According to r2SCAN, the yttrium tantalum selenide YTaSe4 (C2/c) has a volume of 25.0 Å³/atom.

According to LDA, TmAgGe (#189) (-1.5% biaxial strain in the (0001) plane) has a volume of 18.9 Å³/atom.

At the PET-OMAD-S (machine-learned potential) level, ordered Sn<sub>0.25</sub>Ge<sub>0.625</sub>Si<sub>0.125</sub> (#121) (+1% biaxial strain in the (001) plane) shows a volume of 25.4 Å³/atom.

According to optB88-vdW, Mg<sub>4</sub>PCl<sub>5</sub> (#189) has a volume of 25.0 Å³/atom.

According to SevenNet-l3i5 (machine-learned potential), Ca2SnTeO6 (C2/m) (+1% biaxial strain in the (001) plane) has a volume of 13.9 Å³/atom.

At the MACE-MPA-0 (machine-learned potential) level, MgCl2 (P42/mnm) (+1% biaxial strain in the (001) plane) shows a volume of 22.8 Å³/atom. Experiment gives unstrained MgCl2 (P-3m1) a volume of 22.68 Å³/atom (diffraction).

According to rVV10, Sn<sub>2</sub>BiBr (#38) (at 1.5 GPa) has a volume of 30.7 Å³/atom.

At the MACE-MPA-0 (machine-learned potential) level, Ti<sub>3</sub>NbCo<sub>8</sub> (#160) (-3% biaxial strain in the (11-20) plane) shows a volume of 12.2 Å³/atom.

According to PBE+U, Ca2NiAs2O8 (C2/m) has a volume of 14.5 Å³/atom.

According to PBE, InAlAsSb (#160) has a volume of 29.8 Å³/atom.

At the PBE level, Y<sub>3</sub>Sc<sub>3</sub>InN<sub>7</sub> (#160) shows a volume of 13.1 Å³/atom.

At the SevenNet-l3i5+D3(BJ) (machine-learned potential) level, Mg<sub>2</sub>Zn<sub>2</sub>S<sub>3</sub>Se (#156) (+0.8% biaxial strain in the (0001) plane) shows a volume of 21.9 Å³/atom.

According to rev-vdW-DF2, WMo3Te8 (P-6m2) has a volume of 25.4 Å³/atom.

At the Stillinger-Weber (force field) level, ordered CdS<sub>0.5</sub>Se<sub>0.5</sub> (#6) shows a volume of 26.2 Å³/atom.

According to LDA, boron nitride (BN) (#187) has a volume of 8.5 Å³/atom. As measured, BN (F-43m) has a volume of 5.91 Å³/atom (diffraction).

At the SevenNet-l3i5 (machine-learned potential) level, ScAl2N3 (P63mc) shows a volume of 12.0 Å³/atom.

According to LDA, ZrHfO4 (R-3m) has a volume of 10.5 Å³/atom.

According to PBE+D3, InSbS3 (Cm) (at 0.5 GPa) has a volume of 29.9 Å³/atom.

At the LDA level, Fe2Ge3 (P-4c2) shows a volume of 12.9 Å³/atom.

According to SevenNet-0 (machine-learned potential), ordered In<sub>0.5</sub>Ga<sub>0.5</sub>As (#123) has a volume of 22.9 Å³/atom.

At the MACE-MPA-0 (machine-learned potential) level, ordered Sn<sub>0.5</sub>Si<sub>0.5</sub>O<sub>2</sub> (#5) (+1% uniaxial strain along [001]) shows a volume of 18.9 Å³/atom.

At the PBE level, lanthanum niobate (LaNbO<sub>4</sub>) (#13) shows a volume of 14.0 Å³/atom. Measurements on LaNbO4 (C2/c) find a volume of 13.85 Å³/atom (diffraction).

At the GFN1-xTB (tight binding) level, SnSi<sub>4</sub>C<sub>3</sub>Ge<sub>2</sub> (#160) (at 1.5 GPa) shows a volume of 15.7 Å³/atom.

According to PBE, Nd<sub>2</sub>Fe<sub>3</sub>MnSi<sub>4</sub> (#115) has a volume of 16.0 Å³/atom.